Computed values

- SiGe (P3m1): AM05 (remark: without LO-TO splitting) highest phonon wavenumber at q = 0 (without LO–TO splitting) 473 cm⁻¹; vs lab value: Si0.5Ge0.5 (diamond-type random alloy, Fd-3m): highest zone-centre phonon 490 cm⁻¹ (film, 300 K, Raman scattering)